Calculated properties

Crystal	Space group	Case	Theory	Magnetization M [Bohr magnetons per atom]	lab value
Fe2RhCo	Cmcm	-	PBE	2.14	-
(0 0 1) fcc nickel surface	-	6.9 Å thin film	PBEsol	0.66	-
nickel disilicide (NiSi2)	-	(111) surface slab, approximately 12 Å thick, with Ti on the outermost Si sites	revPBE	0.04	-
Bi4Pt4Gd3La	P-43m	-	r2SCAN	1.75	-
(0 1 0) CoFeB2 surface	Pmc2_1	3.9 Å thin film	PBE	0.81	-
CrMgK2F6	I4/mmm	-	HSE06	0.40	-
tetrataenite (FeNi)	-	(1 1 0) facet, 7.1 Å thin film	PBEsol	1.74	-
Ni2Fe3	C2/m	-	PBEsol	1.75	Fe0.6Ni0.4 (alloy, Fm-3m): saturation moment per atom = 1.673 μB (5 K, SQUID magnetometry)
(0 1 0) RuMnP2 surface	Pmc2_1	18.3 Å thin film	PBE	0.14	-
Fe3Co2	-	(0001) film, about 8 Å thick ({111} on the underlying cubic axes), with Ni for the outermost Co	PBE	2.12	-
Mn2TiCa2O8	C2/m	-	HSE06	0.46	-
(1 0 1) Co2SrP2 surface	I4/mmm	3.5 Å thin film	PBEsol	0.33	-
Ni5Pd	P2/m	-	r2SCAN	0.67	-
(1 1 0) PbRuFe2 surface	Fm-3m	6.5 Å thin film	PBEsol	1.61	-
NiPtPdAu	Cm	-	PW91	0.28	-
(1 0 0) VMnO4 surface	Pmn2_1	4.3 Å thin film	PBE	0.67	-